- cinnabar mercuric telluride (No. 152): HSE computed band gap Eg 1.0 eV [measured: HgTe (F-43m): band gap = 0 eV (a semimetal, at an unstated temperature)]
- Mo2 N3 V1 (No. 193): r²SCAN computed band gap Eg 0.0 eV
- Fe1 Mo1 O5 P1 (No. 15): r²SCAN computed band gap Eg 1.1 eV
- In1 La1 O4 Sr1 (No. 12): TASK computed band gap Eg 4.6 eV
- Cl3 H5 N1 P1 (No. 4): r2SCAN+D4 computed band gap Eg 4.2 eV
- Al1 Ti1 V2 (No. 131): GGA-PBE computed band gap Eg 0.0 eV
- Nd2Th3O9 (I-4m2): HSE (remark: 4f levels left out) computed band gap Eg 4.1 eV
- Hf1 N3 Th1 (No. 64): r²SCAN computed band gap Eg 0.2 eV
- I6 Ni1 Rb2 (No. 225): r2SCAN+rVV10 computed band gap Eg 0.0 eV
- Bi1 Te1 Tl2 (No. 140): r²SCAN computed band gap Eg 0.0 eV
- F6 Pd1 Zr1 (No. 148): GGA-PBE computed band gap Eg 1.5 eV
- Ba(PF6)2 (barium hexafluorophosphate) (No. 205): r2SCAN+rVV10 computed band gap Eg 8.9 eV
- Cs2HfO3 (Cmcm): HSE computed band gap Eg 4.6 eV
- Y2O2Se (yttrium oxyselenide) (No. 164): GGA-PBE computed band gap Eg 2.1 eV
- Cs2 F6 Na1 Nb1 (No. 225): HSE computed band gap Eg 2.3 eV
- Au3 Cs1 Se2 (No. 164): HSEsol computed band gap Eg 2.5 eV
- HBO2 (metaboric acid) (No. 4): HSE computed band gap Eg 8.4 eV
- Co3 Ni1 (No. 139): r²SCAN computed band gap Eg 0.0 eV
- KHSO4 (potassium hydrogen sulfate) (No. 19): r2SCAN+rVV10 computed band gap Eg 6.3 eV
- B1 Si7 (No. 121): GGA-PBE computed band gap Eg 0.0 eV
- Mn2VSi (Fm-3m): r²SCAN computed band gap Eg 0.0 eV
- P2BrCl7 (P21): r²SCAN computed band gap Eg 2.4 eV
- CuReO4 (copper(I) perrhenate) (No. 82): r²SCAN computed band gap Eg 1.6 eV
- Cd2 Hg1 O3 (No. 5): r²SCAN computed band gap Eg 0.6 eV